| formula | symmetry | system | lab value | method | remark | result |
|---|---|---|---|---|---|---|
| Zr3CuAs | Cmcm | - | - | HSEsol | doubtful: it relaxed to a cell whose proportions differ from the given one's by over 8% | theoretical energy gap 0.0 eV |
| SnO<sub>2</sub> | I-42d, No. 122 | - | SnO2 (P42/mnm): volume = 11.91 Å³/atom (diffraction) | MACE-MPA-0 (machine-learned potential) | - | volume 23 Å³/atom |
| epsilon-Co<sub>3</sub>N | - | biaxially strained by -1.5% in the (11-20) plane | - | DFT (r2SCAN) | doubtful | volume 9 Å³/atom |
| BiPbAg<sub>4</sub> | F-43m, No. 216 | - | - | r²SCAN+SOC | - | volume 22 Å³/atom |
| CuAgPb<sub>2</sub>S<sub>2</sub>F<sub>2</sub> | P-4m2, No. 115 | - | - | DFT (PBEsol) | - | hole effective mass m<sub>h</sub>* harmonically averaged over directions 0.780 mₑ |
| Al<sub>7</sub>InP<sub>2</sub>As<sub>6</sub> | Pm, No. 6 | - | - | hybrid DFT (HSE06) | - | theoretical minimum direct energy gap 2.136 eV; hole effective mass m<sub>h</sub>* harmonically averaged over directions 0.270 mₑ |
| Mg<sub>2</sub>SnCd<sub>2</sub>Se<sub>5</sub> | I4mm, No. 107 | - | - | r²SCAN-L | doubtful: it includes the strain energy of another functional's geometry | heat of formation -0.8 eV/atom |
| Cu<sub>3</sub>Li | Pm-3m, No. 221 | in the AuCu<sub>3</sub> lattice | - | DFT (PBEsol) | - | bulk elastic modulus 59 GPa |
| W<sub>6</sub>Mo | C2/m, No. 12 | at p = 3 GPa | - | PET-MAD-S 1.6 (machine-learned potential) | - | volume 16 Å³/atom |
| La3In4Ge2 | C2/m | - | - | DFT (LDA) | - | density of states within about 0.2 eV of the Fermi energy 0.364 states/eV per atom |
| MoPbBa<sub>2</sub>O<sub>6</sub> | I4/m, No. 87 | - | - | hybrid DFT (HSE06) | - | heat of formation -2.3 eV/atom |
| Ga<sub>2</sub>Mg<sub>3</sub>O<sub>6</sub> | R3m, No. 160 | in the Mg<sub>3</sub>In<sub>2</sub>O<sub>6</sub> lattice | - | DFT (PBEsol) | doubtful | hole effective mass m<sub>h</sub>* harmonically averaged over directions 3.390 mₑ |